| Crystal | Space group | Case | experimental value | Method | Remark | Highest Γ-point phonon frequency [cm^-1] |
|---|---|---|---|---|---|---|
| GaAsP2Se6 | No. 146 | - | - | r2SCAN+rVV10 | without LO-TO splitting | 471 |
| TiWS3Se | No. 156 | - | - | GFN1-xTB (tight binding) | without LO-TO splitting | 438 |
| Cd4HgSe5 | I-4 | - | - | MACE-MPA-0 (machine-learned potential) | without LO-TO splitting | 164 |
| CdZnTe2 | R3m | -1% biaxial strain in the (0001) plane | - | PET-OMat-S (machine-learned potential) | without LO-TO splitting | 166 |
| wurtzite InAs | - | +0.5% (11-20) biaxial strain | InAs (P63mc): highest zone-centre phonon = 217.2 cm⁻¹ (nanostructure, 78 K, Raman scattering) | DFT (PBEsol) | without LO-TO splitting | 209 |
| MnTiSr2O6 | No. 123 | - | - | PET-OMat-S (machine-learned potential) | not the ground state; without LO-TO splitting | 656 |
| MoSe2 | - | freestanding sheet | - | TPSS | without LO-TO splitting | 351 |
| AlInO3 | No. 160 | - | - | DFT (PBEsol) | without LO-TO splitting | 648 |
| InLiC12 | No. 191 | - | - | DFT (PBE) | without LO-TO splitting | 1398 |
| rock-salt HfC | - | [001]–[110] shear strain: +3.38% | - | vdW-DF2 | without LO-TO splitting | 392 |
| RhRu3 | No. 187 | - | - | PET-MAD-S 1.6 (machine-learned potential) | without LO-TO splitting | 240 |
| Ta2Te5 | No. 139 | - | - | DFT (PBEsol) | without LO-TO splitting | 242 |
| tetragonal TiPbO3 | - | +2.4% [100] uniaxial strain, lateral dimensions fixed | unstrained TiPbO3 (tetragonal perovskite, P4mm): highest zone-centre phonon = 626.8 cm⁻¹ (ceramic, 300 K, unpolarised Raman) | DFT (PBE) | without LO-TO splitting | 760 |
| NaCl-type CsF | - | +3% (001) biaxial strain | CsF (Fm-3m): highest zone-centre phonon = 127 cm⁻¹ (film, far-infrared transmission) | r2SCAN meta-GGA | without LO-TO splitting | 145 |
| NaSb | No. 123 | - | - | PBE+D3 | without LO-TO splitting | 182 |
| ordered AlAs0.5Sb0.5 | No. 156 | -3% (0001) biaxial strain | - | r2SCAN meta-GGA | without LO-TO splitting | 389 |
| TiSiO4 | Cmmm | -2.25% biaxial strain in the (010) plane | - | DFT (PBEsol) | without LO-TO splitting | 896 |
| WC-type WN | - | -1.5% (0001) biaxial strain | - | DFT (PBEsol) | without LO-TO splitting | 497 |
| hcp Ni | - | -0.8% [1-100] uniaxial strain | - | MACE-MPA-0 (machine-learned potential) | without LO-TO splitting | 284 |
| PbGeC2 | P-4m2 | -1% uniaxial strain along [110] | - | DFT (PBE) | without LO-TO splitting | 619 |
| AlGaAsSb | No. 160 | - | - | PET-OMat-S (machine-learned potential) | without LO-TO splitting | 313 |
| WV2C3 | No. 139 | - | - | MACE-MPA-0 (machine-learned potential) | without LO-TO splitting | 640 |
| wurtzite ZnS | P63mc | - | ZnS (F-43m): highest zone-centre phonon = 277 cm⁻¹ (Raman scattering at room temperature) | DFT (PBEsol) | without LO-TO splitting | 337 |
| breithauptite (NiSb) | - | +1% [0001] uniaxial strain | - | MACE-MPA-0 (machine-learned potential) | without LO-TO splitting | 234 |